Calculated properties

Task: estimate the GGA-PBEsol result for NbMo3 [Immm].
Answer: volume 15.8 Å³/atom

Q: What does GGA-PBEsol give for BaMgO2 [Pnma]?
A: The volume is 15.4 Å³/atom.

Q: What does MACE-MPA-0 (machine-learned potential) give for Sn4Al2Sr3 [C2/m]?
A: The volume is 29.8 Å³/atom.

When AgCs2F4 (I4/mmm) is measured, the volume is 21.27 Å³/atom (diffraction).
Task: estimate the GGA-PBEsol result for K2NiF4-type AgCs2F4 [I4/mmm].
Answer: volume 20.3 Å³/atom

Q: What does r²SCAN give for ZnBe3SeTe3 [Pmm2]?
A: The volume is 22.5 Å³/atom.

Q: What does r²SCAN give for BiIn5Ag2Ni2 [P3m1]?
A: The volume is 21.2 Å³/atom.

Task: estimate the PET-OMAD-S (machine-learned potential) result for Mg4Ru2IrAu [C2/m].
Answer: volume 15.1 Å³/atom

Task: estimate the MACE-MPA-0 (machine-learned potential) result for Rb2TcCl2I4 [C2/m].
Answer: volume 40.4 Å³/atom

Q: What does r²SCAN give for Zr3CuAl3Si2 [P-62m]?
A: The volume is 16.6 Å³/atom.

Task: estimate the GGA-PBEsol result for Sn4Au3 [C2/m].
Answer: volume 23.5 Å³/atom

Q: What does PET-OMat-S (machine-learned potential) give for Ti4Mo [I4/m]?
A: The volume is 16.9 Å³/atom.

Task: estimate the MACE-MPA-0 (machine-learned potential) result for AlPd8 [I4/mmm].
Answer: volume 15.2 Å³/atom

Task: estimate the r²SCAN result for TiKPSe5 [C2/m].
Answer: volume 28.9 Å³/atom

Q: What does GGA-PBEsol give for ZnAg5P [P4/mmm]?
A: The volume is 16.8 Å³/atom.

Task: estimate the GGA-PBEsol result for SnPd6Te2 [P-62m].
Answer: volume 17.2 Å³/atom

Task: estimate the MACE-MPA-0 (machine-learned potential) result for CuAuZr [P-6m2].
Answer: volume 17.4 Å³/atom